First-principles data

With HSE06, we obtain for the Mo-Pt-Au compound MoPtAu (Cmmm, No. 65) a density of states within about 0.2 eV of the Fermi level of 0.544 states/eV per atom, a shear modulus (Hill average) of 85.35 GPa, a Young's modulus (Hill average) of 227.9 GPa, a Poisson's ratio (Hill average) of 0.335, a longitudinal speed of sound in a polycrystal of 4.482 km/s and a transverse speed of sound in a polycrystal of 2.232 km/s.

With HISS, we obtain for the W-Au compound W3Au (Pm-3n, No. 223) (-0.8% strain applied along the [111] axis) (remark: doubtful) a density of states within about 0.2 eV of the Fermi level of 0.576 states/eV per atom.

Calculations on the lithium scandium arsenide Li3ScAs2 (P-3m1, No. 164) with HSE06 yield an energy of formation of -1.06 eV/atom.

With GGA-PBEsol, we obtain for hexagonal delafossite YCuO2 (+1.2% equibiaxial strain in (10-10)) (remark: doubtful) a hole mass (harmonic mean over directions) of 1.666 m_e.

Calculations on Ti2CSb (P63/mmc, No. 194) with PET-OMat-S (machine-learned potential) yield an energy of formation of -0.71 eV/atom.

With HSE06, we obtain for Zn8AlGa (C2/m) (remark: doubtful: it relaxed to a cell whose proportions differ from the given one's by over 8%) a density of states within about 0.2 eV of the Fermi level of 0.243 states/eV per atom.

Calculations on the Ta-Cr compound Ta3Cr2 (I4/mmm, No. 139) (+1.2% equibiaxial strain in (001)) with PET-OMat-S (machine-learned potential) yield a volume of 15.7 Å³/atom.

Calculations on SbP3Se6 (P21/m, No. 11) with r²SCAN+D3(BJ) yield a volume of 24.4 Å³/atom.

With BLYP, we obtain for Ge2Bi2Se5 (Cm) a theoretical smallest direct gap of 0.539 eV.

With SevenNet-0 (machine-learned potential), we obtain for the Er-Zr-Bi compound ErZrBi (P4/nmm, No. 129) (at 6 gigapascals) a volume of 24.8 Å³/atom.

When unstrained C4H4N8O2 (P21/c) is measured, the volume is 10.03 Å³/atom (153 K, diffraction). With HSE06+D3, we obtain for C4H4N8O2 (P21/c) (+2.4% uniaxial strain along [001]) a volume of 10.2 Å³/atom.

With optB86b-vdW, we obtain for Ti2PtCuAl2 (P-6m2) (-2.4% uniaxial strain along [1-100]) a density of states within about 0.2 eV of the Fermi level of 0.922 states/eV per atom.

Calculations on SrPd5Ga2 (Immm) (-2.4% biaxial strain in the (100) plane) with SevenNet-0 (machine-learned potential) yield a volume of 18.1 Å³/atom.

With r²SCAN, we obtain for MoCo3 (R-3m) a density of states within about 0.4 eV of the Fermi level of 0.721 states/eV per atom, a spin polarisation near the Fermi level of 0.38 % and a largest spin moment on one atom of 0.890 μB.

Calculations on Mn2IrCo2AuAl2 (Imma, No. 74) with SCAN+rVV10 (remark: doubtful: it includes the strain energy of another functional's geometry) yield an energy of formation of -0.59 eV/atom.

Calculations on C6H3F3 (C2/c, No. 15) (at 3 gigapascals) with LDA yield a mean electron mass of 2.78 m_e.